3R-LaCuO2 was studied in HISS, where its calculated largest eigenvalue gap in the neighborhood of the Fermi level equals 4.383 eV and its calculated HOMO-LUMO gap equals 4.383 eV. Molybdenum on the zirconium site (Mo_Zr) in trigonal ZrB2 (space group No. 164) (substituted fraction x = 1/18) was studied in DFT (LDA) (remark: doubtful: it includes the strain energy of another functional's geometry), where its substitutional energy equals 2.4 eV. Within MS-PBEl, indium on the tantalum site (In_Ta) in rhombohedral TaRe3S4Te4 (space group No. 160) (substituted fraction x = 1/4) is found to have a near-Fermi-level density of states (DOS, window half-width ≈ 0.4 eV) of 0.379 states/eV per atom. Within DFT (r2SCAN), Sr3LaRuZnO8 (space group Amm2) is found to have a highest spin magnetic moment among all atomic sites of 2.011 Bohr magnetons. A neutral missing scandium atom (V_Sc) in tetragonal ordered Sc0.8Al0.2N (space group No. 87) (supercell of 30 atoms) was studied in DFT (r2SCAN) (remark: doubtful: the moment doesn't fit the electron count, so bands are partly filled on this k-mesh), where its total magnetic moment per cell equals 1.233 Bohr magnetons and its highest spin magnetic moment among all atomic sites equals 0.325 Bohr magnetons. Within r2SCAN+SOC, tetragonal BaBiS2F (space group No. 129) is found to have a ΔH_f of -1.9 eV atom⁻¹. tetragonal LiCu2TaS4 (space group No. 111) was studied in SevenNet-0 (machine-learned potential), where its ΔH_f equals -0.8 eV atom⁻¹. Neutral antisite mercury on the cadmium sublattice (Hg_Cd) (next to 4 Te) in trigonal Cd2HgSeTe2 (space group No. 156) (supercell of 36 atoms) was studied in M05-2X, where its calculated largest eigenvalue gap in the neighborhood of the Fermi level equals 2.908 eV and its calculated HOMO-LUMO gap equals 2.908 eV. Within rVV10, a (0001)-oriented slab of RhPd (~9 Å thick ({0001} of the parent hexagonal lattice)) is found to have a vacuum work function of 5.4 eV. Silver on the magnesium site (Ag_Mg) in monoclinic MgCdZnO3 (space group No. 12) (substituted fraction x = 1/6) was studied in hybrid DFT (HSE06), where its calculated HOMO-LUMO gap equals 1.419 eV, its total magnetic moment per cell equals 1 Bohr magnetons and its highest spin magnetic moment among all atomic sites equals 0.476 Bohr magnetons. hexagonal TlCoCl3 (space group No. 194) was studied in HISS, where its calculated largest eigenvalue gap in the neighborhood of the Fermi level equals 3.980 eV, its calculated HOMO-LUMO gap equals 3.980 eV and its highest spin magnetic moment among all atomic sites equals 2.727 Bohr magnetons. Within HISS, Na substituting for Sr (site 2 of 2) in Sr4RuGaO8 (space group Cmmm) (25% Na) (remark: not the ground state) is found to have a calculated HOMO-LUMO gap of 2.453 eV, a total magnetic moment per cell of 2 Bohr magnetons and a highest spin magnetic moment among all atomic sites of 1.890 Bohr magnetons. Within DFT (r2SCAN), B substituting for C in Mo5Ge3C (space group P63/mcm) (1 in 4) is found to have a near-Fermi-level density of states (DOS, window half-width ≈ 0.4 eV) of 0.705 states/eV per atom. Within r2SCAN+D4, the (10-10) surface of Na3Sr3Sb2Bi (space group P-62m) (21.3 Å film) is found to have a VBM depth below vacuum of 2.9 eV. Within SG4, monoclinic Sb2STe2 (space group No. 10) (remark: doubtful: it includes the strain energy of another functional's geometry) is found to have a ΔH_f of -0.1 eV atom⁻¹. the (110) tetragonal Sr3Mg2 surface (space group No. 123) (thickness t = 11.8 Å) was studied in hybrid DFT (HSE06), where its calculated electronic band gap equals 0.0 eV. tetragonal Ba4Sr4Ca5 (space group No. 87) was studied in hybrid DFT (HSE06), where its near-Fermi-level density of states (DOS, window half-width ≈ 0.4 eV) equals 1.128 states/eV per atom. A two-dimensional (2D) nanosheet of β-InSe (space group No. 194) (number of layers: 2) was studied in DFT (LDA), where its conduction band minimum below the vacuum level equals 4.7 eV. When InSe (layered, R3m) is measured, the electron affinity is 4.45 eV (few layers). the (010) orthorhombic YPd6Zn5 surface (space group No. 65) (thickness t = 6.2 Å) was studied in hybrid DFT (HSE06) (remark: doubtful: it includes the strain energy of another functional's geometry), where its γ_surf equals 1.3 J m-2. A neutral missing zirconium atom (V_Zr) in tetragonal ZrWN (space group No. 129) (24-atom supercell, referenced to the pure elements) was studied in DFT (r2SCAN), where its formation enthalpy equals 2.2 eV. Within DFT (PBEsol), zirconium on the indium site (Zr_In) in wolframite-type InVO4 (substituted fraction x = 1/4) is found to have a total magnetic moment per cell of 1 Bohr magnetons and a highest spin magnetic moment among all atomic sites of 0.248 Bohr magnetons. Within rMS-RPBEl, cadmium on the copper site (Cd_Cu) in tetragonal Mg2CuGaS4 (space group No. 121) (substituted fraction x = 1/5) is found to have a calculated largest eigenvalue gap in the neighborhood of the Fermi level of 1.662 eV and a calculated HOMO-LUMO gap of 0.000 eV. Within r2SCAN+rVV10, orthorhombic PbO (space group No. 62) is found to have a calculated smallest direct gap of 2.216 eV. As measured, PbO (P4/nmm) has a smallest direct gap of 2.84 eV (300 K, optical absorption). Within vdW-DF3-opt1, the (110) surface of Ba3LaS4 (space group P2/c) (11.1 Å film) is found to have a vacuum work function of 1.9 eV. Within HISS, neutral antisite gold on the bismuth sublattice (Au_Bi) (next to 6 Au and 1 Ge) in monoclinic Au4GeBi2 (space group No. 11) (supercell of 28 atoms) is found to have a near-Fermi-level density of states (DOS, window half-width ≈ 0.4 eV) of 0.326 states/eV per atom. Lanthanum on the strontium site (La_Sr) (3-fold site) in orthorhombic Sr5Pd2In (space group No. 69) (substituted fraction x = 1/20) was studied in r2SCAN+SOC, where its near-Fermi-level density of states (DOS, window half-width ≈ 0.4 eV) equals 0.545 states/eV per atom. Within HISS, the (11-20) trigonal LaZrNi2Ge2 surface (space group No. 164) (thickness t = 4.2 Å) is found to have a calculated electronic band gap of 0.0 eV. Within DFT (r2SCAN), vanadium on the tantalum site (12-fold site) in tetragonal Ta3B2 (space group No. 127) (substituted fraction x = 1/18) is found to have a substitutional energy of -0.2 eV. Within PET-OMat-S (machine-learned potential), a neutral missing selenium atom (V_Se) (site 2 of 4) in trigonal MgZn2Se2Te (space group No. 156) (48-atom supercell, referenced to the pure elements) is found to have a formation enthalpy of 3.5 eV. Within hybrid DFT (HSE06), the (100) tetragonal Hf2Cu2Ga surface (space group No. 127) (thickness t = 13.0 Å) is found to have a vacuum work function of 3.5 eV. Within DFT (r2SCAN), the (11-20) surface of MgAs2O6 (space group P-31m) (7.2 Å film) is found to have a VBM depth below vacuum of 7.9 eV. Neutral antisite sulfur on the lead sublattice (S_Pb) in orthorhombic PbN2S2 (space group No. 19) (supercell of 40 atoms) was studied in B1WC, where its calculated largest eigenvalue gap in the neighborhood of the Fermi level equals 1.461 eV and its calculated HOMO-LUMO gap equals 1.461 eV.